Calculated properties

When Ga2InPAs2 (space group Imm2, #44) is calculated with GGA-PBEsol, the volume is 23.5 Å³ per atom.
When NbHfTiC3 (space group Imm2, #44) is calculated with GGA-PBEsol, the longitudinal speed of sound in a polycrystal is 7.845 km/s, the transverse speed of sound in a polycrystal is 4.770 km/s and the elastic Debye temperature is 704.3 K.
When chalcopyrite GaAgS2 (space group I-42d, #122) ((110) biaxial strain, ε = +3%) is calculated with HSE, the volume is 22.5 Å³ per atom. As measured, unstrained GaAgS2 (I-42d) has a volume of 21.15 Å³/atom (diffraction).
When Au5Pt (space group Cmmm, #65) ((100) biaxial strain, ε = -3.6%) is calculated with GGA-PBEsol, the lowest optical phonon at the zone centre (negative if imaginary) is 70.77 cm⁻¹.
When WSrBa2O6 (space group Fm-3m, #225) (keeping the Ba2CaWO6 lattice) is calculated with HSEsol, the calculated band gap is 4.41 eV.
We ran r2SCAN+D3(BJ) on BiBa2KO5 (space group Immm, #71) and found that its calculated band gap is 2.02 eV.
When AlInNb2O8 (space group P2) is calculated with GGA-PBEsol, the formation energy is -2.57 eV per atom.
We ran GGA-PBEsol on ordered GaP0.5Sb0.5 (space group R3m, #160) ((0001) biaxial strain, ε = +2.4%) and found that its volume is 25.1 Å³ per atom.
When Zn2Mg4S4TeSe (space group Cm, #8) (sheared by +1.5% between the [001] and [010] axes) is calculated with PET-OMat-S (machine-learned potential) (remark: without LO-TO splitting), the highest zone-center phonon is 339 cm⁻¹.
When Be2PN3 (space group Cmc21, #36) (uniaxial [001] strain of -0.75%) is calculated with GGA-PBEsol, the energy relative to the unstrained cell is 0.749 meV/atom and the uniaxial stress, positive in tension is -4.114 GPa.
When Al7As3Sb4 (space group R3m) is calculated with GGA-PBEsol, the elastic constant C13 is 32.55 GPa, the elastic constant C33 is 118.0 GPa, the elastic constant C44 is 28.21 GPa, the Poisson's ratio (Hill average) is 0.271, the Vickers hardness (empirical estimate) is 4.870 GPa and the longitudinal speed of sound in a polycrystal is 5.038 km/s.
When Sc4FeRu3In4 (space group Imm2) is calculated with GGA-PBEsol, the mean distance from Fe to its 14 nearest neighbours is 2.987 Å.